[PBE] Pb3S2Se (#164): lattice parameter a = 4.297 Å, cell length c = 10.53 Å, crystallographic density Dx = 7.543 g/cm3, mean nearest-neighbour (NN) spacing = 3.025 Å
[r2SCAN] Ru2B3 (#194): DOS within ~0.2 eV of EF = 0.192 states/eV per atom
[PBE+D3(BJ)] PbSiN2 (R3m): orientationally averaged effective hole mass (harmonic average) = 0.560 m0
[PBE] Ca2Ag3Ga3 (#6), +3% biaxial strain in the (010) plane: DOS within ~0.2 eV of EF = 0.495 states/eV per atom, total energy per atom referenced to zero strain = 9.448 meV atom⁻¹, average of the two in-plane principal stresses (tension taken as positive) = 2.272 GPa
[PBE+D3(BJ)] alpha-SnO, +1.2% biaxial strain in the (001) plane: lattice parameter a = 3.883 Å, cell length c = 4.720 Å, crystallographic density Dx = 6.287 g/cm3, mean nearest-neighbour (NN) spacing = 2.253 Å, shortest bond length from O to its first coordination sphere = 2.253 Å, d_max from O to its first coordination shell = 2.253 Å [expt.: unstrained SnO (P4/nmm): density 6.45 g/cm³ (given as specific gravity); unstrained SnO (tetragonal PbO (B10) type, P4/nmm): a = 3.804, c = 4.826 Å]
[HSE06@PBE] HfO2 (P42/nmc), at 9 GPa: calculated direct band gap = 6.630 eV [expt.: HfO2 (phase not stated) at ambient pressure: smallest direct gap 5.9 eV]
[r²SCAN+SOC] WSSe, freestanding sheet, +1% biaxial strain in its plane (remark: doubtful): CBM depth below vacuum = 3.69 eV
[PBEsol] ordered Si0.5Ge0.5 (#51), -2% biaxial strain in the (010) plane (remark: without LO-TO splitting): highest phonon wavenumber at q = 0 (without LO–TO splitting) = 503 cm⁻¹ [expt.: Si0.5Ge0.5 (diamond-type random alloy, Fd-3m): highest zone-centre phonon 490 cm⁻¹ (film, 300 K, Raman scattering)]
[PBE] HgCd3S4 (P3m1): crystallographic density Dx = 5.249 g/cm3, mean nearest-neighbour (NN) spacing = 2.574 Å, lattice parameter a = 4.212 Å, cell length c = 13.71 Å, ⟨d⟩ from the Cd site to its 4 NNs = 2.572 Å
[LDA] PbGePAs (#160), at 8 GPa: V/N = 23.4 Å³ per atom
[PBEsol] Ca3PF3 (#221): lattice parameter a = 5.228 Å, crystallographic density Dx = 2.419 g/cm3, mean nearest-neighbour (NN) spacing = 2.614 Å
[rSCAN] PbSi5 (#156): DOS within ~0.2 eV of EF = 0.121 states/eV per atom
[PET-OMat-S (machine-learned potential)] ordered Mg0.5Cd0.25Zn0.25O (#8): V/N = 13.4 Å³ per atom
[rigid-ion Morse (force field)] Ba2ZrTiO6 (Fm-3m), +0.5% uniaxial strain along [110]: V/N = 13.7 Å³ per atom
[PBE] Mn3GaN (#221): DOS within ~0.2 eV of EF = 0.723 states/eV per atom, spin polarisation near the Fermi level = -31.45 %, max. atomic spin moment ms = 0.944 μB [expt.: ordered moment 2.34 μB (cubic, for Mn, 4.2 K)]
[PBE] Sn2PbSi (#156), at 4.5 GPa: V/N = 30.6 Å³ per atom
[LDA] WVO4 (#65), +1% biaxial strain in the (001) plane: lattice parameter a = 6.649 Å, cell length b = 6.788 Å, cell length c = 2.684 Å, crystallographic density Dx = 8.192 g/cm3, mean nearest-neighbour (NN) spacing = 1.925 Å, shortest bond length from V to its first coordination sphere = 1.919 Å
[PBEsol] CrTiCN (Cm), +3.6% biaxial strain in the (001) plane, other dimensions held: DOS within ~0.4 eV of EF = 0.347 states/eV per atom, max. atomic spin moment ms = 1.722 μB, average of the two in-plane principal stresses (tension taken as positive) = 21.41 GPa
[MS2] HfVN2 (#187) (remark: doubtful): mean Fermi speed = 3.345 10⁵ m/s
[rSCAN] Pd3Ag3Sn2 (#25): formation energy per atom = -0.23 eV atom⁻¹
[PET-MAD-S 1.6 (machine-learned potential)] Li2MgSn (#194), on the lattice of Li2MgPb: bulk modulus B0 = 27 GPa
[PBE+U] Na4NiTeO6 (P-1): formation energy per atom = -1.81 eV atom⁻¹
[r2SCAN] In5GaAs6 (#157): shear modulus (VRH average) = 30.63 GPa, Young's modulus E in the Hill approximation = 78.43 GPa, elastic stiffness constant C11 = 104.0 GPa, elastic stiffness constant C12 = 42.71 GPa, elastic stiffness constant C13 = 30.26 GPa
[HSE06] AuBr, freestanding sheet: IP = 6.59 eV